LiGaGe-type lithium zinc antimonide was studied in HSE06 hybrid DFT, where its calculated smallest valence-to-conduction band separation at the same k-point equals 1.06 eV.

Within r2SCAN+U, monoclinic Fe4Ti2O9 in Cc is found to have an atomic volume of 10.4 Å³/atom.

Within isotropic Eliashberg theory in r2SCAN, Nb2SnC MAX phase in P63/mmc is found to have a Tc (iso. Eliashberg, r2SCAN) of 1.1 K. Experiment gives it a superconducting temperature of 7.8 K.

trigonal Mn2TiO6 in P-31m was studied in r2SCAN+U, where its ideal strength τ_max for (001)[100] shear equals 29.66 GPa and its critical shear strain γc at peak stress equals 30 %.

CaCd3O4 in Cmmm was studied in AFQMC on cohesion (with the RPA's size correction), where its AFQMC cohesive energy equals 3.80 eV/atom and its fraction of the cohesive energy due to electron correlation equals 46 %.

zinc-blende aluminum antimonide was studied in r2SCAN+rVV10, where its relative total energy ΔE of the NaCl-type polymorph equals 272 meV per atom.

Within r2SCAN meta-GGA, orthorhombic Ti3S in Cmcm (no spin) is found to have a calculated density of 4.86 g/cm³, an energy of cohesion of 5.17 eV/atom and a DOS at EF of 0.639 per eV per atom.

Within r2SCAN meta-GGA, orthorhombic MnFe5 in Amm2 is found to have an atomic volume of 12.6 Å³/atom.

Within r2SCAN+rVV10, tetragonal Ra5Sb2O2 in P4/mmm is found to have a shear elastic modulus of 15 GPa and a Young's modulus of elasticity of 40 GPa.

A (001) slab of monoclinic TlSeS in C2 was studied in r2SCAN+rVV10, where its ionization energy equals 4.50 eV.

Within r2SCAN meta-GGA, a (310) slab of tetragonal CaCr4C4 in I4/m is found to have a γ_surf of 1.94 J m⁻².

monoclinic perfluoropentacene in C2/m was studied in G0W0 with the Bethe-Salpeter equation (from r2SCAN), where its calculated optical energy gap from BSE on top of G0W0 equals 3.28 eV, its lowest direct exciton energy (G0W0+BSE) equals 3.32 eV, its calculated binding energy of the exciton associated with the optical gap equals 1.13 eV and its binding energy of the lowest-lying singlet exciton with one-shot GW energies equals 1.13 eV. In the lab, C22F14 (P21/c) shows a band gap of 2.5 eV (film, 10 nm).

Within HSE06+MBD-FI (on r2SCAN+rVV10's structures), rhombohedral GeI3 in R-3 (scheme: MBD-FI, parts: molecules) is found to have a lattice energy in HSE06+MBD-FI of 86.5 kJ/mol.

Within HSE06 hybrid DFT, tetragonal MgGaAlSe4 in I-4 is found to have a calculated smallest valence-to-conduction band separation at the same k-point of 3.27 eV.

Within r2SCAN+DMFT at 600 K with a fixed double counting, tetragonal YMn4Al8 in I4/mmm is found to have a percentage of magnetic-ion-derived states at the poorer edge of the DMFT gap Eg, reported as 0 if Eg is zero or set by a wide band of 0.00 %.

wurtzite-derived Mg2SbN3 in Cmc21 was studied in r2SCANh, where its calculated E_gap equals 2.71 eV.

A (10-10) slab of hexagonal V4GaC2 in P63/mmc was studied in r2SCAN meta-GGA, where its vacuum work function equals 4.41 eV.

Within r2SCAN meta-GGA, tetragonal Sr3MnTiO7 in I4mm is found to have a K0 of 154 GPa.

tetragonal TiSn2O4 in P42/mbc was studied in r2SCAN+rVV10, where its atomic volume equals 15.2 Å³/atom.

A (21-30) slab of hexagonal MnFeGa in P63/mmc was studied in r2SCAN meta-GGA, where its vacuum work function equals 4.46 eV.

Within r2SCAN+DMFT at 600 K with a fixed double counting, paramagnetic, orthorhombic TiPtSi in Pnma is found to have a charge gap of the paramagnetic DMFT solution of 0.0 eV, a m*/m_band (DMFT) of 1.15, a coefficient of the T-linear electronic heat capacity per formula unit in DMFT of 1.1 mJ/(mol K²), a largest DMFT instantaneous local moment m_inst along the spin quantisation axis of 1.61 μB and a maximum persistent local magnetic moment along one axis in the paramagnetic state (DMFT) of 0.09 μB.

Ta4BeGa in P4/mcc was studied in r2SCAN meta-GGA, where its magnetic moment equals 0.00 μ_B/atom.

Within r2SCAN+U, alpha-strontium pyrovanadate is found to have an atomic volume of 14.6 Å³/atom. Experiment gives Sr2V2O7 (P41) a volume of 14.50 Å³/atom (diffraction).

The (100) surface of Al(OH)3 in P212121 was studied in r2SCAN+rVV10, where its ionization energy equals 7.21 eV.